First-principles data

compound & space group & system & functional & remark & result & experiment \\
\hline
GaAl2NP2 & P3m1, No. 156 & -0.75% biaxial strain in the (0001) plane & DFT-PBEsol & - & energy relative to the unstrained cell 1.289 meV/atom; mean in-plane stress, positive in tension -1.587 GPa & - \\
BaGeF6 & R-3m, No. 166 & - & DFT-PBEsol & - & shear modulus (Hill average) 26.10 GPa; Young's modulus (Hill average) 68.14 GPa; elastic constant C11 95.96 GPa; elastic constant C12 42.72 GPa; elastic constant C13 31.04 GPa & - \\
VZrTi2N4 & P4/mmm, No. 123 & - & DFT-r2SCAN & - & density 6.047 g/cm³; mean distance to the nearest neighbour 2.061 Å; lattice constant a 3.060 Å; lattice constant c 8.617 Å; mean distance from the V site to its 6 nearest neighbours 2.136 Å & - \\
antifluorite Rb2Se & Fm-3m, No. 225 & - & DFT-PBEsol & - & electron effective mass 0.31 m_e & - \\
RuO2 & P42/mnm & - & DFT-PBEsol & - & resistivity at 300 K 40 μΩ cm & resistivity 36.1 μΩ cm (single crystal, 300 K) \\
ordered Sc0.5Ga0.5N & R-3m, No. 166 & - & DFT-PBEsol & - & density 5.749 g/cm³; mean distance to the nearest neighbour 2.163 Å; lattice constant a 3.109 Å; lattice constant c 14.77 Å; mean distance from the Ga site to its 6 nearest neighbours 2.150 Å & - \\
KAg3Cl4 & Pm-3m, No. 221 & - & DFT-PBEsol & doubtful: the cell and its end members may not have kept one structure & energy of mixing from AgCl and KCl in the Fm-3m structure 67.83 meV/atom & - \\
gamma-TiAl & P4/mmm & at 20 GPa & DFT-PBEsol & without LO-TO splitting & highest zone-center phonon 390 cm-1 & - \\